PBEsol+DMFT predicts that tetragonal MgCuZn2Se4 [I-42m, no. 121] has a largest local d moment surviving at long times in the paramagnet of 0.046 μ_B, a max. instantaneous d moment of 0.413 μ_B and a quasiparticle mass renormalization of 1.017.
r²SCAN gives CoNi12Ag3 [P4/mmm] a volume of 12 A^3/atom.
HSE gives monoclinic ScGaO3 [C2/c, no. 15] a lattice parameter a of 9.762 Å, a lattice parameter b of 9.115 Å, a unit-cell edge length c of 5.395 Å, a theoretical density of 4.573 g cm⁻³, a mean NN distance of 1.885 Å and a β (conventional cell) of 100.1 degrees.
PET-OMat-S (machine-learned potential) predicts that tetragonal TaNbPd [P4/nmm, no. 129] ((001) biaxial strain, ε = -3%) has a volume of 17 A^3/atom.
PET-OMAD-S (machine-learned potential) gives orthorhombic MgCdHg2S4 [Pmm2, no. 25] an incompressibility of 58 GPa.
rSCAN predicts that orthorhombic Cs4Ge2Cl4IBr3 [Amm2, no. 38] (remark: doubtful: it includes the strain energy of another functional's geometry) has a formation energy per atom of -1.6 eV/atom.
PET-OMAD-S (machine-learned potential) predicts that orthorhombic HfRh [Pmma, no. 51] (remark: doubtful: it relaxed to a cell whose proportions differ from the given one's by over 8%) has a volume of 17 A^3/atom. In experiments on HfRh (Pm-3m), the volume is 16.80 Å³/atom (diffraction).
PET-MAD-S 1.6 (machine-learned potential) gives GaAs [Cmcm] (remark: doubtful) a formation energy per atom of 0.0 eV/atom. In experiments on GaAs (F-43m), the formation enthalpy is -0.4545 eV/atom (298 K, tin solution calorimetry).
r²SCAN gives triclinic CuAgZnBr4 [P1, no. 1] (P1 site ordering, fraction of unlike pairs = 67%) an electron band mass of 0.28 m0.
GGA-PBEsol predicts that monoclinic Cu2HgSnS3Se [Cm, no. 8] has a volume of 22 A^3/atom.
PET-OMat-S (machine-learned potential) gives orthorhombic TiCo3Ni2 [Amm2, no. 38] (remark: without LO-TO splitting) a highest-frequency Γ mode without LO–TO splitting of 278 cm^-1.
HSE gives Sm2CrMoO8 [I-4m2] a magnetic moment of 1.0 Bohr magnetons per atom.
r²SCAN predicts that orthorhombic CoCd2 [Fddd, no. 70] has a formation energy per atom of 0.2 eV/atom.
N12 gives rhombohedral calcium zirconium oxide [R-3c, no. 167] a formation energy per atom of -3.2 eV/atom. Experimentally, CaZrO3 (Pnma) has a formation enthalpy of -1765.2 kJ/mol (298 K).
r²SCAN predicts that tetragonal Sc5Co4Cu [P4/mmm, no. 123] has a theoretical electronic band gap of 0.0 eV.
TM predicts that monoclinic TlInSe [C2/m, no. 12] has a density of states N(E) averaged over approximately EF ± 0.2 eV of 0.201 states/eV per atom.
r²SCAN predicts that trigonal Rb2Sn2AsBi [P3m1, no. 156] has a theoretical electronic band gap of 0.3 eV.
GFN1-xTB (tight binding) predicts that orthorhombic Ag4CdHgBr8 [Amm2, no. 38] has a theoretical electronic band gap of 3.1 eV.
rev-vdW-DF2 predicts that orthorhombic HoSCl [Pmmn, no. 59] has a largest atomic spin magnetic moment of 3.757 μ_B.
r2SCAN+rVV10 gives rhombohedral Ru2Cu3 [R-3m, no. 166] a density of states N(E) averaged over approximately EF ± 0.2 eV of 0.750 states/eV per atom.
rev-vdW-DF2 gives monoclinic lead metastannate [C2/m, no. 12] ((001) biaxial strain, ε = +1.5%) a strain-induced change in total energy of 3.844 meV per atom and a mean in-plane normal stress in the tension-positive convention of 2.708 GPa.
GFN1-xTB (tight binding) gives hexagonal titanium monocarbide [P63/mmc, no. 194] a Debye temperature from elastic constants of 766.8 K. When TiC (Fm-3m) is measured, the Debye temperature is 841 K.
revPBE0 gives Ir4As4TeS3 [R3] a theoretical electronic band gap of 2.7 eV.
GAM gives trigonal Ga2Al4AsBi5 [P3m1, no. 156] a volume of 34 A^3/atom.